{"compound": "InPO2S2", "space_group": "P1, #1", "method": "DD-RSH-CAM", "calculated energy gap [eV]": 4.69}
{"compound": "BaSbO3", "space_group": "R-3", "system": "on the lattice of BaBiO3", "method": "HSE12s", "calculated energy gap [eV]": 1.62, "measured": "unstrained BaSbO3 (breathing-distorted cubic perovskite, Fm-3m): smallest direct gap 2.54 eV (powder, 300 K, diffuse reflectance spectroscopy)"}
{"compound": "CClF3", "space_group": "Cmc21", "system": "at 8 GPa", "method": "HSE06+D3", "calculated energy gap [eV]": 8.75}
{"compound": "Mo2Si", "space_group": "P-62m, #189", "method": "r2SCAN meta-GGA", "calculated energy gap [eV]": 0.00}
{"compound": "Ag5Co", "space_group": "P4/mmm, #123", "method": "HSE06 hybrid DFT", "calculated energy gap [eV]": 0.00}
{"compound": "BaHN", "space_group": "Pnma, #62", "method": "r2SCAN meta-GGA", "calculated energy gap [eV]": 1.77}
{"compound": "4Hb-TaS2", "system": "-1% biaxial strain in the (0001) plane", "method": "r2SCAN+D3(BJ)-ATM", "calculated energy gap [eV]": 0.00}
{"compound": "GaInAl2N4", "space_group": "Amm2, #38", "method": "HSE12s+SOC", "calculated energy gap [eV]": 3.17}
{"compound": "Nb3SnS7Se", "space_group": "P3m1", "method": "r2SCAN+D3(BJ)", "calculated energy gap [eV]": 0.00}
{"compound": "Ga2In2AsP2Sb", "space_group": "P2, #3", "system": "at 1 GPa", "method": "PBEsol+D3", "remark": "doubtful: the gap is so narrow that the bands may be crossed or inverted", "calculated energy gap [eV]": 0.10}
{"compound": "TiPdNiGa", "space_group": "F-43m", "method": "DFT-LDA", "calculated energy gap [eV]": 0.00}
{"compound": "zincblende MgSe", "system": "+3% biaxial strain in the (001) plane", "method": "RS-DDH", "calculated energy gap [eV]": 3.97, "measured": "unstrained MgSe (zincblende, F-43m): band gap 4.0 eV"}